Crystal, Space group, Case, Method, Remark, Result, experiment
AgBiSe₂, P4/mmm, -, DFT (PBEsol), -, volume 24 Å³ per atom, AgBiSe2 (R-3m): volume 24.77 Å³/atom (diffraction)
WMoO₆, P4mm, at p = 6 GPa, DFT (PBEsol), without LO-TO splitting, highest zone-center phonon frequency 1049 cm⁻¹, -
P-Cu₂WS₄, -, +3% (001) biaxial strain, DFT-LDA, -, mean electronic relative permittivity 6.325, -
MgZnO₂, R3̄m, +2.4% (0001) biaxial strain, optB88-vdW, -, "energy relative to the unstrained cell 12.31 meV/atom; mean in-plane stress, positive in tension 8.016 GPa", -